Simulation summary

Task: estimate the r2SCAN result for a (001)-oriented surface of NiTaB2 [#62] (12.2 Å film).
Answer: calculated E_gap 0.00 eV

Experiment gives bulk AlN (zinc blende, F-43m) a band gap of 5.34 eV (indirect).
Q: What does HSE06 give for a (110)-oriented surface of AlN [#216] (15.5 Å film)?
A: The calculated E_gap is 4.04 eV.

Task: estimate the HSE06@PBE result for a (100)-oriented surface of AlIn2P2Sb [#44] (4.2 Å film).
Answer: calculated E_gap 2.05 eV

Task: estimate the HSE06 result for marcasite FeS2 [Pnnm].
Answer: calculated E_gap 2.11 eV

Task: estimate the PBEsol result for CSi3 [P21/m].
Answer: calculated E_gap 0.00 eV

Q: What does HSE06@PBE give for SnCa2ZnHf4O12 [Immm]?
A: The calculated E_gap is 4.41 eV.

Task: estimate the HSEsol result for Zn2Li2AsP [#115].
Answer: calculated E_gap 1.38 eV

In experiments on KYS2 (R-3m), the band gap is 4.01 eV (doped, band edge in photoluminescence excitation).
Task: estimate the HSE06@PBE result for the (11-20) surface of KYS2 [R-3m] (10.1 Å film).
Answer: calculated E_gap 3.22 eV

In the lab, HfO2 (phase not stated) shows a band gap of 5.8 eV (approximate value).
Task: estimate the PBE result for HfO2 [Pca21].
Answer: calculated E_gap 4.41 eV

Task: estimate the r²SCAN+rVV10 result for a sheet of HfTiSe2Te2 [Pm] (1 layer).
Answer: calculated E_gap 0.00 eV

Measurements on TiO2 (C2/m) find a band gap of 3.0 eV (TiO2 (B), n-type).
Task: estimate the HSE06 result for TiO2(B) [C2/m].
Answer: calculated E_gap 4.27 eV

Task: estimate the r²SCAN+rVV10 result for the (110) surface of CaGa2C2 [P2/m] (7.7 Å film).
Answer: calculated E_gap 0.00 eV

Task: estimate the r²SCAN+D3(BJ) result for Hf2CSi [#26].
Answer: calculated E_gap 0.00 eV

Task: estimate the LDA result for an ultrathin sheet of MoWO6 [#31] (1 layer).
Answer: calculated E_gap 1.12 eV

When bulk In (I4/mmm) is measured, the band gap is 0 eV (a metal, no gap).
Task: estimate the PBE result for a (10-10)-oriented surface of In [#194] (5.8 Å film).
Answer: calculated E_gap 0.00 eV

Q: What does HSE06@PBE give for CuAu-ordered AlGaN2 [P-4m2]?
A: The calculated E_gap is 3.95 eV.

When bulk SiO2 (hexagonal, P3121) is measured, the band gap is 8.9 eV (direct).
Task: estimate the HSE06@PBE result for a (0001)-oriented surface of α-quartz SiO2 [#154] (7.4 Å film).
Answer: calculated E_gap 5.42 eV

Task: estimate the PBE result for Se7S [#139].
Answer: calculated E_gap 0.00 eV

As measured, bulk Ag (Fm-3m) has a band gap of 0 eV (a metal, no gap).
Q: What does SCC-DFTB (tight binding) give for a (0001)-oriented surface of 2H-Ag (19.1 Å film)?
A: The calculated E_gap is 0.00 eV.

Q: What does r²SCAN+D3(BJ) give for a (100)-oriented surface of Al3Ga2P2As3 [#44] (8.0 Å film)?
A: The calculated E_gap is 1.54 eV.

Q: What does PBEsol give for Al3InAs2P2 [#5]?
A: The calculated E_gap is 1.46 eV.

Task: estimate the PBE+D3(BJ) result for an ultrathin sheet of TaVTe4 [#10] (2 layers).
Answer: calculated E_gap 0.00 eV

Task: estimate the WC result for AuYS2 [P3m1].
Answer: calculated E_gap 0.00 eV

Task: estimate the PBE result for ZrP2 [#62].
Answer: calculated E_gap 0.00 eV

Task: estimate the PBE result for an ultrathin sheet of V2Cl2FBr3.
Answer: calculated E_gap 0.00 eV

Measurements on AlGa2N3 (alloy, P63mc) find a band gap of 4.09 eV (film, photoluminescence peak).
Q: What does GLLB-SC give for AlGa2N3 [#156]?
A: The calculated E_gap is 3.55 eV.

When bulk CsCl (Pm-3m) is measured, the band gap is 8.2 eV.
Q: What does r2SCAN give for a (001)-oriented surface of rock-salt CsCl [#225] (10.6 Å film)?
A: The calculated E_gap is 5.37 eV.

Q: What does PBEsol give for Pd2ThH2 [#191]?
A: The calculated E_gap is 0.00 eV.

Q: What does HSE03 give for Cr2SbBr2I [#25]?
A: The calculated E_gap is 0.00 eV.

Task: estimate the PBE result for a (100) thin film of SnPd (about 9 Å thick, with Bi for the outermost Sn).
Answer: calculated E_gap 0.00 eV

Measurements on CaF2 (Fm-3m) find a band gap of 11.8 eV.
Task: estimate the HSE06 result for CaF2 [#225].
Answer: calculated E_gap 9.49 eV

Experiment gives bulk Cu3Pt (disordered fcc (A1), Fm-3m) a band gap of 0 eV (metallic, no gap).
Q: What does PBE give for a (110)-oriented surface of Cu3Pt [#47] (4.3 Å film)?
A: The calculated E_gap is 0.00 eV.